DFT results

Within r²SCAN, rhombohedral Ga4InN3Sb2 (R3m) (remark: without LO-TO splitting) is found to have a highest phonon wavenumber at q = 0 (without LO–TO splitting) of 694 cm^-1.
Within HISS, monoclinic RaS2 (C2/c) (+1.6% biaxial strain in the (001) plane, other dimensions held) (remark: without LO-TO splitting) is found to have a highest phonon wavenumber at q = 0 (without LO–TO splitting) of 513 cm^-1.
monoclinic Ca3S2BrCl (Cm) was studied in PET-OMat-S (machine-learned potential) (remark: without LO-TO splitting), where its highest phonon wavenumber at q = 0 (without LO–TO splitting) equals 274 cm^-1.
Within GGA-PBEsol, monoclinic NbBe5O6 (C2/m) (remark: without LO-TO splitting) is found to have a highest phonon wavenumber at q = 0 (without LO–TO splitting) of 999 cm^-1.
cubic PdFe4Hf (F-43m) was studied in r²SCAN (remark: without LO-TO splitting), where its highest phonon wavenumber at q = 0 (without LO–TO splitting) equals 368 cm^-1.
orthorhombic cobalt digermanide (CoGe2) (Cmce) was studied in PET-MAD-S 1.6 (machine-learned potential) (remark: without LO-TO splitting), where its highest phonon wavenumber at q = 0 (without LO–TO splitting) equals 279 cm^-1.
tetragonal Au4Sc (I4/m) (+0.8% uniaxial strain along [110]) was studied in PET-OMat-S (machine-learned potential) (remark: without LO-TO splitting), where its highest phonon wavenumber at q = 0 (without LO–TO splitting) equals 204 cm^-1.
Within GGA-PBEsol, rhombohedral ordered In0.25Ga0.75Sb (R3m) (remark: without LO-TO splitting) is found to have a highest phonon wavenumber at q = 0 (without LO–TO splitting) of 212 cm^-1.
orthorhombic CaSrBaAs2 (Cmc21) was studied in PET-OMAD-S+D3(BJ) (machine-learned potential) (remark: doubtful: it relaxed to a cell whose proportions differ from the given one's by over 8%; without LO-TO splitting), where its highest phonon wavenumber at q = 0 (without LO–TO splitting) equals 253 cm^-1.
rhombohedral ordered Cd0.2Zn0.8Se (R3m) (-1.5% biaxial strain in the (0001) plane) was studied in HSE (remark: without LO-TO splitting), where its highest phonon wavenumber at q = 0 (without LO–TO splitting) equals 244 cm^-1.
Within GGA-PBEsol, KLuO2 (P63/mmc) (remark: without LO-TO splitting) is found to have a highest phonon wavenumber at q = 0 (without LO–TO splitting) of 498 cm^-1.
zinc-blende boron phosphide (F-43m) (-0.8% uniaxial strain along [001]) was studied in GFN1-xTB (tight binding) (remark: without LO-TO splitting), where its highest phonon wavenumber at q = 0 (without LO–TO splitting) equals 787 cm^-1. In experiments on unstrained BP (zinc blende, F-43m), the highest zone-centre phonon is 794 cm⁻¹ (300 K, Raman scattering).
tetragonal gallium arsenate (GaAsO4) (I41/amd) was studied in SevenNet-0 (machine-learned potential) (remark: without LO-TO splitting), where its highest phonon wavenumber at q = 0 (without LO–TO splitting) equals 861 cm^-1.
rhombohedral In2Zn3O6 (R3m) (-1.5% biaxial strain in the (0001) plane) was studied in HSE (remark: without LO-TO splitting), where its highest phonon wavenumber at q = 0 (without LO–TO splitting) equals 762 cm^-1.
Within GGA-PBEsol, orthorhombic Pb3CdTe4 (Pmm2) (on the lattice of CdHg3Te4) (remark: without LO-TO splitting) is found to have a highest phonon wavenumber at q = 0 (without LO–TO splitting) of 174 cm^-1.
Within GGA-PBEsol, tetragonal lanthanum phosphate (LaPO4) (I41/a) (remark: without LO-TO splitting) is found to have a highest phonon wavenumber at q = 0 (without LO–TO splitting) of 983 cm^-1. Experimentally, LaPO4 (P21/c) has a highest zone-centre phonon of 1092 cm⁻¹ (powder, 295 K, infrared absorption).